DFT results

HSE06 hybrid DFT run on MgCuSnS₄ in Imma, substitutional Zn impurity at the Mg site (ZnMg), 1-in-4 replacement (remark: doubtful: it includes the strain energy of another functional's geometry) finished: substitution energy = 1.52 eV
HSE12 run on IrCuZn₆ in Pmm2 finished: DOS near EF (about ±0.4 eV) = 0.223 states/eV per atom
rSCAN run on A15 triniobium aluminide finished: formation energy per atom = -0.23 eV atom⁻¹; vs experiment: formation enthalpy -77 kJ/mol (powder, 298 K, Knudsen effusion vapour pressure)
r2SCAN+SOC run on Ti5AlSb2 in C2/c, neutral Ti-on-Al antisite, 32-atom cell finished: DOS near EF (about ±0.4 eV) = 0.956 states/eV per atom
HSE06 hybrid DFT run on Sb4SSeTe4, neutral Te vacancy (site 1 of 4) in a sheet, 20-atom cell (remark: doubtful) finished: ionization potential = 4.62 eV
r2SCAN meta-GGA run on double perovskite Ba₂MgMoO₆ finished: calculated band-gap energy = 2.48 eV; vs experiment: band gap 2.7 eV (powder, diffuse reflectance)
DFT (PBEsol) run on In₃Ga₂AsSb₄(100) surface in Imm2, slab thickness = 6.7 Å (remark: doubtful) finished: electron work function = 4.55 eV
DFT-LDA run on Sc₃Ga in Pm-3m, neutral C interstitial defect (Cᵢ), periodic cell with 32 atoms finished: DOS near EF (about ±0.4 eV) = 1.199 states/eV per atom
HISS run on TaNbMoMn(110) surface in P4mm, slab thickness = 6.6 Å (remark: doubtful) finished: spin polarization around the Fermi energy = -22.19 %
rigid-ion Morse (force field) run on Sr₂Zn₃O₅ in Immm (remark: without LO-TO splitting) finished: highest optical phonon frequency at Γ = 633 cm⁻¹
r2SCAN meta-GGA run on HfCoAl in P31m finished: DOS near EF (about ±0.4 eV) = 0.662 states/eV per atom
DFT-LDA run on ZrBrCl in R3m, two-dimensional crystal, N = 4 layers (remark: doubtful) finished: electron work function = 4.27 eV
HSE06 hybrid DFT run on PdTl₂ in I4/mcm, substitutional Cd impurity at the Pd site (CdPd), 1-in-8 replacement finished: substitution energy = 1.13 eV
DFT-LDA run on ScZr2In3 in Cmmm finished: calculated band-gap energy = 0.00 eV
M06-2X run on Ag2CdSnTe3Se in Cm finished: calculated band-gap energy = 3.00 eV
HSE06 hybrid DFT run on Pt₂In₃ in P-3m1, substitutional Ta impurity at the In site (TaIn) (6-fold site), 1-in-18 replacement finished: DOS near EF (about ±0.4 eV) = 0.245 states/eV per atom
HSE06 hybrid DFT run on Cs₂GeCl₄Br₂ in I4/mmm finished: calculated band-gap energy = 3.03 eV
MACE-MPA-0 (machine-learned potential) run on Ta₃NbCo₈Ga₄ in Pm-3m finished: formation energy per atom = -0.34 eV atom⁻¹
r2SCAN meta-GGA run on Sc4Zr2Al2SiC in I4/mmm finished: compression modulus = 92 GPa
r2SCAN meta-GGA run on LaYGa₂(110) surface in P4/mmm, slab thickness = 10.2 Å finished: DOS near EF (about ±0.2 eV) = 0.673 states/eV per atom
DFT (PBEsol) run on Ti2V2C3 in C2/m, (001) surface, 14.8 Å film finished: γ_surf = 2.65 J/m^2
DFT (PBEsol) run on Fr₂Te₃ in Cc, substitutional Se impurity at the Te site (SeTe) (5-fold site), 1-in-18 replacement finished: lattice constant a = 8.311 angstrom, unit-cell edge length b = 12.52 angstrom, c-axis length = 8.427 angstrom, average nearest-neighbor distance at the 2-coordinate dopant site = 2.629 angstrom, lattice volume change on a per-atom basis = -0.400 %
r2SCAN meta-GGA run on SrPt3P in C2/m, K substituting for Sr, 1 in 6 (remark: doubtful: the cells may differ in a second way, such as a distortion that only some of them made, so their differences needn't come from the stated change) finished: DOS near EF (about ±0.4 eV) = 0.326 states/eV per atom
mBJ run on Y2GeO5 in C2/c finished: calculated largest gap near EF = 6.548 eV, calculated gap between the highest occupied and lowest unoccupied levels = 6.548 eV
r2SCAN meta-GGA run on B2 CoAl in Pm-3m, Cu substituting for Co, 1 in 16 finished: DOS near EF (about ±0.4 eV) = 0.466 states/eV per atom
evGW0@r2SCAN run on SrCaAg₄Ge₂S₈ in P222 finished: onset of the high-absorption region (α ≥ 10/μm) = 3.355 eV, reflectance R at λ = 589 nm = 19.92 %, real part of the complex refractive index at 589 nm = 2.612, extinction coefficient κ (λ = 589 nm) = 0.011, real part of the complex refractive index at 193 nm = 2.487, extinction coefficient κ (λ = 193 nm) = 1.551
HSE06 hybrid DFT run on InAl2NP2 in Imm2 finished: calculated smallest valence-to-conduction band gap at the same k-point = 1.732 eV
PET-OMat-S (machine-learned potential) run on Cd₄AsSe₂I in I-42m, neutral Cd vacancy (VCd), 32-atom host supercell, chemical potentials taken from the elemental phases finished: ΔEf = 2.17 eV
r2SCAN meta-GGA run on TiFeIrGa in F-43m, substitutional Ru impurity at the Ir site (RuIr), 1-in-8 replacement finished: substitution energy = 0.53 eV
HSE12 run on Ni₃Ga₂Al(110) surface in P4/mmm, slab thickness = 4.0 Å (remark: doubtful: it includes the strain energy of another functional's geometry) finished: γ_surf = 1.54 J/m^2
DFT (PBEsol) run on Sn₂GeTeSe₃ in Cm finished: theoretical density = 6.104 g/cm3, mean nearest-neighbour distance = 2.787 angstrom, lattice constant a = 14.71 angstrom, unit-cell edge length b = 3.961 angstrom, c-axis length = 6.956 angstrom, angle β between the conventional lattice vectors a and c = 115.0 deg
r2SCAN meta-GGA run on Ba₂ZnH₆ in Fmmm finished: theoretical density = 4.650 g/cm3, mean nearest-neighbour distance = 2.159 angstrom, average distance between Zn and its 2 nearest neighbours = 1.660 angstrom